Formula & Space group & System & Method & Remark & Result & experiment \\
\hline
rhombohedral Nb6V & R-3, No. 148 & - & vdW-DF-cx & - & DOS within ~0.2 eV of EF 1.508 states/eV per atom & - \\
TaRu2In & Fm-3m & +4.5% shear strain between [110] and [001] & DFT (LDA) & doubtful: the average over energy may be far from the value at the Fermi level itself, and can even change the other way & DOS within ~0.2 eV of EF 0.129 states/eV per atom & - \\
orthorhombic Cu2TiSe2Te & Imm2, No. 44 & +3% biaxial strain in the (001) plane, other dimensions held & r²SCANh & - & theoretical band gap 1.12 eV & - \\
NaCuSe & P63/mmc & - & DFT (LDA) & - & cell volume per atom 18.8 Å^3/atom & NaCuSe (P4/nmm): volume 19.11 Å³/atom (diffraction) \\